Computed values

[PET-OMAD-S (machine-learned potential)] ZnAl2Te4 in I-4: bulk modulus = 32 GPa
[LDA] CsSn in Cmcm: volume = 44.9 Å³/atom; vs lab value: CsSn (I41/acd): volume 45.51 Å³/atom (295 K, diffraction)
[PBEsol] ZrNbC2 in P4/mmm, 1 + 1 superlattice: resistivity times mean free path, ρλ (along c) = 9.285 10⁻¹⁶ Ω m²
[EAM (force field)] fcc platinum, +3% (001) biaxial strain: energy relative to the unstrained cell = 5.000 meV/atom, mean in-plane stress, positive in tension = 1.471 GPa
[PET-OMat-S (machine-learned potential)] MgPbSe2 in P4/mmm: energy of mixing from PbSe and MgSe in the Fm-3m structure = 129.5 meV/atom
[PET-OMAD-S (machine-learned potential)] TiSiC2 in P3m1: energy of formation = -0.10 eV/atom
[LDA] cubic cadmium fluoride, +0.8% (001) biaxial strain (remark: doubtful): hole mass (harmonic mean over directions) = 2.717 m_e
[PBE] Zr3TiNi4Sn4 in P-43m: volume = 18.9 Å³/atom
[PBE+D3] zinc-blende gallium arsenide in F-43m, at 1.5 GPa: volume = 22.8 Å³/atom; vs lab value: GaAs (F-43m) at ambient pressure: volume 22.59 Å³/atom (diffraction)
[rSCAN] rock-salt HfN in Fm-3m: theoretical band gap = 0.00 eV; vs lab value: band gap 0 eV (a metal, no gap)
[BLYP] Li2ZnGe in F-43m: volume = 15.4 Å³/atom; vs lab value: volume 14.28 Å³/atom (diffraction)
[PBEsol on HSE06 bands + spin-orbit coupling] 2H-silicon carbide: electron mobility at 300 K (mean over directions) = 1577 cm²/(V s), electron mobility at 300 K (in the basal plane) = 1305 cm²/(V s), electron mobility at 300 K (along c) = 2121 cm²/(V s), hole mobility at 300 K (mean over directions) = 133.2 cm²/(V s), hole mobility at 300 K (in the basal plane) = 140.0 cm²/(V s), hole mobility at 300 K (along c) = 119.5 cm²/(V s); vs lab value: SiC (4-layer polytype, P63mc): electron mobility 900 cm²/(V s) (300 K, handbook's upper value for pure samples); SiC (4H, P63mc): electron mobility 0.1 m²/(V s) (along c), hole mobility 120 cm²/(V s) (in the basal plane, 298 K), hole mobility 115 cm²/(V s) (along c, 298 K, light doping, 1e14 cm-3); SiC (6H, P63mc): electron mobility 400 cm²/(V s) (in the basal plane); SiC (phase not stated): hole mobility 40 cm²/(V s) (single crystal, 300 K)